Li2GeSe3 (Cmc21); r2SCAN+rVV10; volume: 23.5 Å³ per atom
Nb5Si2S4 (No. 140); r2SCAN; volume: 19.9 Å³ per atom
SrPd2Ge2 (No. 139); r2SCAN; volume: 19.9 Å³ per atom
Al14As3P11 (No. 143); r2SCAN+rVV10; volume: 20.9 Å³ per atom
Ru3IrGa3Si2 (I4mm); r2SCAN; volume: 13.4 Å³ per atom
Ba3SiTe3Se2 (No. 90); SCAN; volume: 35.0 Å³ per atom
V2W2O11 (No. 12); r2SCAN+U+rVV10; volume: 13.0 Å³ per atom
Cs5As3O10 (No. 15); r2SCAN+rVV10; volume: 22.1 Å³ per atom
Mo4PdAu (Pmma); r2SCAN; volume: 15.8 Å³ per atom
WFeAl2Si2 (No. 51); r2SCAN; volume: 13.1 Å³ per atom
La9Ni5O19 (No. 42); HSE06; volume: 14.2 Å³ per atom
Ca3GeSe2S2 (No. 9); r2SCAN; volume: 24.6 Å³ per atom
Ti6Ta2C7 (No. 225); r2SCAN; volume: 11.1 Å³ per atom
Sc2Ti5O13 (No. 63); r2SCAN; volume: 11.9 Å³ per atom
LiSi2As3 (No. 9); r2SCAN+rVV10; volume: 21.1 Å³ per atom
SrCaSi (No. 129); r2SCAN+rVV10; volume: 30.9 Å³ per atom [experiment: SrCaSi (Pnma): volume 30.63 Å³/atom (diffraction)]
Y3CoSi5 (P-62m); r2SCAN+rVV10; volume: 17.7 Å³ per atom
Tb2PtSn (No. 11); r2SCAN; volume: 25.2 Å³ per atom
GaMoTe2S (No. 160); r2SCAN+rVV10; volume: 24.2 Å³ per atom
mullite-type Bi2Al4O9; HSE06; volume: 11.9 Å³ per atom [experiment: volume 11.91 Å³/atom (300 K, diffraction)]
CuGeAsSe (No. 160); r2SCAN; volume: 21.7 Å³ per atom
PdAu17Al36 (No. 123); r2SCAN; volume: 18.1 Å³ per atom
PaPdGa4Sb (No. 123); r2SCAN; volume: 19.6 Å³ per atom
Ca4MgIr2ICl (No. 140); r2SCAN; volume: 25.6 Å³ per atom